First-principles data

- Cs2AgAuS2 in Pmma: HSE theoretical lowest direct bandgap 2.81 eV
- Li3NbS4 in P-43m: HSE theoretical lowest direct bandgap 4.06 eV
- CaHf2SnO6 in Pmn21: GGA-PBE theoretical lowest direct bandgap 3.12 eV
- RbK5O3 in P4/nmm: HSE theoretical lowest direct bandgap 3.12 eV
- NaClO4 (sodium perchlorate) in I41/a: PBE0 theoretical lowest direct bandgap 8.41 eV, density ρ 2.55 g cm⁻³; vs measured: NaClO4 (orthorhombic, Cmcm): density 2.5 g/cm³ (single crystal)
- SrGe3Br6 in Cc: HSE theoretical lowest direct bandgap 0.37 eV
- Cu3PO4 in Pmn21: HSE theoretical lowest direct bandgap 1.90 eV
- BeHF in P-4: HSE theoretical lowest direct bandgap 7.90 eV
- BiSeBr in Pnma: HSE theoretical lowest direct bandgap 2.36 eV; vs measured: BiSeBr (Pnma): smallest direct gap 1.54 eV (film, room-temperature photoluminescence peak)
- CsAuClF2 in I4/mmm: HSE theoretical lowest direct bandgap 2.71 eV
- K2NaSb in P63/mmc: HSE theoretical lowest direct bandgap 1.00 eV
- K2AuP in Cmcm: HSE theoretical lowest direct bandgap 1.47 eV, density ρ 4.43 g cm⁻³, ΔE vs. competing phases -54 meV atom⁻¹
- PdCl2 (palladium chloride) in C2/m: optB86b-vdW theoretical lowest direct bandgap 0.99 eV
- NaVO(PO4) (sodium vanadyl phosphate) in Cmme: r²SCAN theoretical lowest direct bandgap 2.01 eV
- CaHf3S6F2 in R-3m: HSE theoretical lowest direct bandgap 2.87 eV
- KSb in P21/c: HSE theoretical lowest direct bandgap 1.26 eV; vs measured: band gap 0.9 eV